{"formula": "corundum-type Ta2Mg4O9", "sg": "P-3c1", "case": "(11-20)-plane biaxial strain: +3%", "xc": "PET-OMat-S (machine-learned potential)", "atomic volume [A^3/atom]": 11.5, "expt.": "unstrained Ta2Mg4O9 (P-3c1): volume 10.82 Å³/atom (diffraction)"}
{"formula": "ordered In0.625Ga0.375Se0.625S0.375", "sg": "Pm", "xc": "r2SCAN+D3(BJ)", "atomic volume [A^3/atom]": 26.5}
{"formula": "orthorhombic ZnSiN2", "sg": "Pna21", "case": "+1.5% uniaxial strain along [100]", "xc": "MACE-MPA-0+D3(BJ) (machine-learned potential)", "atomic volume [A^3/atom]": 10.5}
{"formula": "beta-brass (CuZn)", "sg": "Pm-3m", "xc": "GGA-PBE", "atomic volume [A^3/atom]": 12.9, "expt.": "volume 12.77 Å³/atom (diffraction)"}
{"formula": "wurtzite zinc selenide", "sg": "P63mc", "xc": "GGA-PBEsol", "atomic volume [A^3/atom]": 22.3, "expt.": "volume 22.39 Å³/atom (diffraction)"}
{"formula": "Ti2FeMnO6", "sg": "R3", "case": "1.5 GPa", "xc": "GGA-PBEsol", "atomic volume [A^3/atom]": 10.0}
{"formula": "wurtzite CdSe", "sg": "P63mc", "case": "+1.5% biaxial strain in the (0001) plane", "xc": "SevenNet-0+D3(BJ) (machine-learned potential)", "atomic volume [A^3/atom]": 29.2, "expt.": "unstrained CdSe (P63mc): volume 28.05 Å³/atom (diffraction)"}
{"formula": "Al7NiPt2Ru4", "sg": "P4mm", "case": "uniaxial strain ε = -1.2% along [110]", "xc": "r²SCAN", "atomic volume [A^3/atom]": 13.2}
{"formula": "WTaCN", "sg": "R3m", "case": "uniaxial strain ε = +3% along [0001]", "xc": "GGA-PBEsol", "atomic volume [A^3/atom]": 10.8}
{"formula": "Ni6FeMn", "sg": "P4/mmm", "xc": "SevenNet-l3i5 (machine-learned potential)", "atomic volume [A^3/atom]": 11.1}
{"formula": "CaCuGaP2", "sg": "I-4m2", "xc": "rev-vdW-DF2", "atomic volume [A^3/atom]": 18.0}
{"formula": "CrTaC2", "sg": "P4/mmm", "xc": "PET-OMat-S (machine-learned potential)", "atomic volume [A^3/atom]": 10.3}
{"formula": "PtRbCsCl6", "sg": "F-43m", "case": "4.5 GPa", "xc": "PET-OMat-S (machine-learned potential)", "atomic volume [A^3/atom]": 25.0}
{"formula": "ordered Hf0.5Zr0.5GeO4", "sg": "I-4m2", "xc": "MACE-MPA-0 (machine-learned potential)", "atomic volume [A^3/atom]": 12.0}
{"formula": "Co3Ti3Ge2Si", "sg": "P-6", "case": "(0001)-plane biaxial strain: -1%", "xc": "r²SCAN", "atomic volume [A^3/atom]": 13.1}
{"formula": "Ga4MnO7", "sg": "Cmcm", "xc": "PBE+U", "atomic volume [A^3/atom]": 13.3}
{"formula": "NbSb2", "sg": "C2/m", "case": "-0.8% biaxial strain in the (010) plane", "xc": "r²SCAN", "atomic volume [A^3/atom]": 22.7, "expt.": "unstrained NbSb2 (C2/m): volume 22.35 Å³/atom (diffraction)"}
{"formula": "Heusler SnFe2Ti", "xc": "vdW-DF-cx", "atomic volume [A^3/atom]": 13.5, "expt.": "volume 13.96 Å³/atom (diffraction)"}
{"formula": "VNbTi2N4", "sg": "C2/m", "case": "(100)-plane biaxial strain: -0.8%", "xc": "MACE-MPA-0 (machine-learned potential)", "atomic volume [A^3/atom]": 9.6}
{"formula": "ordered Sn0.25Si0.75O2", "sg": "Cmmm", "xc": "GGA-PBEsol", "atomic volume [A^3/atom]": 8.9}
{"formula": "ordered HgTe0.5S0.5", "sg": "Fmmm", "xc": "r²SCAN", "atomic volume [A^3/atom]": 26.5}
{"formula": "Zr2RuN3", "sg": "P-3m1", "xc": "LAK", "atomic volume [A^3/atom]": 11.6}
{"formula": "ordered BaHf0.5Zr0.5O3", "sg": "P4/mmm", "xc": "GGA-PBE", "atomic volume [A^3/atom]": 15.0}
{"formula": "SiGe", "sg": "R3m", "case": "+0.5% biaxial strain in the (0001) plane", "xc": "PET-MAD-S 1.6 (machine-learned potential)", "atomic volume [A^3/atom]": 21.6}
{"formula": "cubic aluminum antimonide", "xc": "MACE-MPA-0 (machine-learned potential)", "atomic volume [A^3/atom]": 29.9, "expt.": "volume 28.86 Å³/atom (diffraction)"}
{"formula": "CsK2CrO3", "sg": "Cmcm", "xc": "PBE+U", "atomic volume [A^3/atom]": 20.5}
{"formula": "ordered WS0.5Se1.5", "sg": "P-3m1", "case": "P-3m1-type order, 5% pairs of dissimilar atoms", "xc": "GFN1-xTB (tight binding)", "atomic volume [A^3/atom]": 18.4}
{"formula": "Al2GaAs3", "sg": "Imm2", "case": "3 GPa", "xc": "PET-OMAD-S+D3(BJ) (machine-learned potential)", "atomic volume [A^3/atom]": 21.3}
{"formula": "carobbiite (potassium fluoride)", "xc": "GGA-PBEsol", "atomic volume [A^3/atom]": 18.6, "expt.": "volume 19.11 Å³/atom (diffraction)"}
{"formula": "AuIn2Sb", "sg": "F-43m", "xc": "LDA", "atomic volume [A^3/atom]": 22.9}
{"formula": "HfBaSb2S2", "sg": "P4mm", "xc": "PET-MAD-S 1.6 (machine-learned potential)", "atomic volume [A^3/atom]": 25.7}
{"formula": "HfLu4O4Se4", "sg": "C2/m", "xc": "GGA-PBE", "atomic volume [A^3/atom]": 18.7}